Q: What does HISS give for VCu$_7$ [No. 225]?
A: The theoretical energy gap is 0.0 eV.

Q: What does r2SCAN0 give for wurtzite ZnTe (under biaxial strain of -1.2% in the (0001) plane)?
A: The theoretical energy gap is 3.3 eV.
Measurements on ZnTe (P63mc) find a band gap of 2.3 eV (nanostructure, micro-photoluminescence of single nanowires at room temperature).

Task: estimate the HSE03 result for SrMgAgSn$_2$ [No. 119] (under uniaxial strain of +3% in the [001] direction).
Answer: theoretical energy gap 0.0 eV

Task: estimate the HSE06 result for CrCuSe$_4$ [No. 10] (remark: doubtful).
Answer: theoretical energy gap 0.3 eV

Q: What does HISS+SOC give for CaSF$_6$ [No. 5]?
A: The theoretical energy gap is 7.7 eV.

Q: What does evGW0@r2SCAN give for ordered Sn$_{0.5}$Si$_{0.5}$O$_2$ [No. 65]?
A: The theoretical energy gap is 4.9 eV.

Q: What does HSE06 give for HfAl$_7$ [No. 225] (with the lattice vectors of HfGa$_7$)?
A: The theoretical energy gap is 0.0 eV.

Task: estimate the HSE06 result for BaSrAg$_2$S$_2$Se [No. 8] (external pressure of 1 GPa).
Answer: theoretical energy gap 1.9 eV

Task: estimate the HSE06 result for AgInGa$_4$S$_4$Se$_4$ [No. 111] (+1.5% [110]/[001] shear strain).
Answer: theoretical energy gap 1.3 eV

Task: estimate the LAK result for B2 CoGa [No. 221] (under uniaxial strain of +2% in the [001] direction).
Answer: theoretical energy gap 0.0 eV

Task: estimate the r2SCAN+D4 result for Ca$_2$PF [No. 59].
Answer: theoretical energy gap 1.4 eV

Q: What does r2SCAN give for InAgRb2Cl6 [Fm-3m] (on the lattice of Rb2AgGaCl6)?
A: The theoretical energy gap is 1.5 eV.

Q: What does OFR2 give for TiSnS$_3$Se [No. 6] (external pressure of 8 GPa)?
A: The theoretical energy gap is 0.0 eV.

Task: estimate the HSE06 result for CaScAu$_2$Ga$_2$ [No. 164] (external pressure of 4 GPa).
Answer: theoretical energy gap 0.0 eV

Q: What does HSE06 give for Ta$_2$Nb$_2$CN [No. 156] (under biaxial strain of -2% in the (11-20) plane)?
A: The theoretical energy gap is 0.0 eV.

Task: estimate the HSE06 result for RbCaSbI$_6$ [No. 149].
Answer: theoretical energy gap 3.3 eV

Task: estimate the HSE06 result for RbTaO$_3$ [No. 148] (with the lattice vectors of KTaO$_3$).
Answer: theoretical energy gap 6.2 eV

Q: What does HISS give for AgCuGa$_2$Te$_3$S [No. 8] (under biaxial strain of +3% in the (001) plane)?
A: The theoretical energy gap is 0.8 eV.

Q: What does PBEsol give for ZrVAg [P4/nmm] (at 5 GPa)?
A: The theoretical energy gap is 0.0 eV.

Task: estimate the LDA result for ε-Ag3Sn [Pmmn] (+2% biaxial strain in the (001) plane).
Answer: theoretical energy gap 0.0 eV
Experimentally, unstrained Ag3Sn (Pmmn) has a band gap of 0 eV (a metal, no gap).

Task: estimate the PBEsol+DMFT result for MgRuIrAl [F-43m].
Answer: theoretical energy gap 0.0 eV

Task: estimate the HSE06 result for ordered AgBa$_{0.5}$Sr$_{0.5}$Sb [No. 115].
Answer: theoretical energy gap 1.2 eV

Task: estimate the HISS result for Cd$_2$HgSeTe$_2$ [No. 44].
Answer: theoretical energy gap 1.2 eV

Task: estimate the DSH result for Rb$_4$AuI$_2$Cl [No. 10].
Answer: theoretical energy gap 5.0 eV

Task: estimate the PBEsol result for CsPbTlCl$_6$ [No. 149] (under biaxial strain of -1% in the (11-20) plane).
Answer: theoretical energy gap 2.0 eV

Task: estimate the HSE06 result for Zr$_2$Ta$_2$CN [No. 10].
Answer: theoretical energy gap 0.0 eV

Q: What does HSEsol+SOC give for Y$_2$ZnGe$_3$ [No. 187]?
A: The theoretical energy gap is 0.0 eV.

Task: estimate the HSE06 result for ZnGePAs [No. 9].
Answer: theoretical energy gap 1.6 eV

Task: estimate the vdW-DF result for Y4Se3SCl4 [Fmm2] (+2.25% shear strain between [100] and [001]).
Answer: theoretical energy gap 2.5 eV

Q: What does GLLB-SC give for BeZn$_2$CdTe$_4$ [No. 111]?
A: The theoretical energy gap is 2.2 eV.

Q: What does DD-r2SCANH give for Cs$_2$OsO$_2$F$_4$ [No. 12] (under uniaxial strain of -1.2% in the [001] direction)?
A: The theoretical energy gap is 5.6 eV.

Q: What does WC give for Na$_2$LaBiS$_4$ [No. 10]?
A: The theoretical energy gap is 1.8 eV.